According to r2SCAN0, α-dimanganese silicate has a formation energy of -2.62 eV per atom. When Mn2SiO4 (Pnma) is measured, the formation enthalpy is -413.5 kcal/mol (tephroite, 298 K).

At the LDA level, HgCr2S4 (Fd-3m) (remark: the highest of several) shows a LO phonon at Γ of 374 cm⁻¹.

According to PBE+D3, LiNb3O8 (lithium triniobate) (P2_1/c, monoclinic) (remark: of the electrons alone, at long wavelengths) has a refractive index of 2.37 and a birefringence of 0.112.

At the LAK level, matlockite-type strontium chloride fluoride (P4/nmm, tetragonal) shows a volume of 20.0 Å³ per atom. Experimentally, it has a volume of 19.74 Å³/atom (diffraction).

At the GGA-PBE level, La10OSe14 (I4_1/acd, tetragonal) shows a volume of 27.1 Å³ per atom. When it is measured, the volume is 26.52 Å³/atom (153 K, diffraction).

According to revTPSS, hexagonal nickel sulphide has a lattice constant a of 3.443 Å and a lattice constant c of 5.220 Å. As measured, NiS (P63/mmc) has a = 9.616 Å (hexagonal).

According to G₀W₀@r2SCAN, Cs2AgVS4 (Fddd, orthorhombic) (on the r2SCAN+rVV10 structure) has a calculated least direct gap of 3.02 eV.

At the vdW-DF2 level, D8m pentavanadium trisilicide shows a formation energy of -0.33 eV per atom. Experimentally, it has a formation enthalpy of -0.512 eV/atom.